{"compound": "intermetallic Ni8Zn", "space_group": "I4/mmm", "method": "DFT-r2SCAN", "volume [Å^3/atom]": 10.7}
{"compound": "C49 TiSi2", "system": "(101)-oriented surface", "method": "DFT-r2SCAN", "specific surface energy [J/m2]": 1.72}
{"compound": "3R-AgInO2", "method": "DFT-r2SCAN", "formation energy [eV per atom]": -1.25}
{"compound": "titanium tin oxide (TiSn15O32)", "space_group": "Fmmm", "method": "r²SCANh", "computed band gap [eV]": 3.06}
{"compound": "Co2Ga2Ge", "space_group": "P-3m1", "system": "(0001) surface, no spin", "method": "DFT-r2SCAN", "electron work function [eV]": 4.71}
{"compound": "tungsten nitride (W2N)", "space_group": "P63/mmc", "system": "(0001)-oriented surface", "method": "DFT-r2SCAN", "specific surface energy [J/m2]": 2.47}
{"compound": "ordered Sr0.8Ca0.2O", "space_group": "C2/m", "method": "the study of doping limits (r²SCAN, against HSE06's band edges)", "Fermi-level limit for hole doping, measured upward from the top of the valence band [eV]": 0.24, "upper limit of the Fermi level under n-type doping, measured down from the CBM [eV]": -0.24}
{"compound": "sodium bismuth oxide (NaBi5O8)", "space_group": "P-1", "method": "DFT-r2SCAN", "shear modulus μ [GPa]": 16, "modulus of elasticity in tension [GPa]": 40}
{"compound": "BiAsSe3", "space_group": "R3m", "method": "r²SCAN+rVV10", "volume [Å^3/atom]": 26.0}
{"compound": "chalcopyrite MgSiN2", "method": "DFT-r2SCAN", "formation energy [eV per atom]": -1.34}
{"compound": "ErO(NO3)", "space_group": "Aem2", "method": "r²SCAN+rVV10", "bulk modulus K [GPa]": 50}
{"compound": "scandium gallium oxide (Sc3GaO)", "space_group": "Pm-3m", "method": "DFT-r2SCAN", "crystal elongation from the Wulff construction": 1, "flatness of the equilibrium crystal shape": 1, "percentage of total facet area from the dominant form in the equilibrium morphology [%]": 51, "mean surface energy of the equilibrium morphology [J/m2]": 1.327, "formation energy ΔE_f for a 5 nm crystallite [eV per atom]": -1.466, "Wulff shape sphericity Ψ": 0.94}
{"compound": "Mg15MoSi16O48", "space_group": "Cm", "method": "DFT-r2SCAN", "remark": "the magnetic order is undecided", "magnetization M [μ_B/atom]": 0.03}
{"compound": "PtICl", "space_group": "R-3m", "system": "(40-41)-oriented surface", "method": "r²SCAN+rVV10", "specific surface energy [J/m2]": 0.17}
{"compound": "lithium iron titanium oxide (LiFeTiO4)", "space_group": "Imma", "method": "r²SCANh", "formation energy [eV per atom]": -2.58}
{"compound": "yttrium copper telluride (Y7Cu3Te12)", "space_group": "P1", "method": "an optimally tuned hybrid with spin-orbit coupling", "computed band gap [eV]": 1.14}
{"compound": "zinc molybdenum oxide (Zn2Mo3O8)", "space_group": "P63mc", "method": "r²SCAN+U+rVV10", "bulk modulus K [GPa]": 197}
{"compound": "ordered BeTe0.5Se0.5", "space_group": "P-4m2", "method": "r²SCAN+rVV10", "bulk modulus K [GPa]": 69}
{"compound": "GeVO4", "space_group": "Cmmm", "method": "r²SCAN+U", "theoretical density [g/cc]": 5.43, "energy above the lowest-energy combination of other phases [meV per atom]": 7}
{"compound": "Gd2Sn2O7", "space_group": "Fd-3m", "measured": "band gap 4.9 eV (experimental value quoted from Pei et al.)", "method": "DFT-HSE06", "computed band gap [eV]": 4.59}
{"compound": "Ag2CdGeTe2Se2", "space_group": "C2", "system": "(201)-oriented surface", "method": "DFT-r2SCAN", "specific surface energy [J/m2]": 0.32}
{"compound": "Ba24Cr7O44(SeO4)", "space_group": "Cm", "method": "DFT-r2SCAN", "bulk modulus K [GPa]": 37}
{"compound": "Sr5ZrTi4O15", "space_group": "R-3m", "system": "(01-15) surface", "method": "DFT-r2SCAN", "specific surface energy [J/m2]": 1.21}
{"compound": "barium aluminum oxide (Ba3AlO5)", "space_group": "Pnma", "method": "DFT-r2SCAN", "theoretical density [g/cc]": 5.58, "energy above the lowest-energy combination of other phases [meV per atom]": 46, "cohesive energy E_c [eV per atom]": 5.51}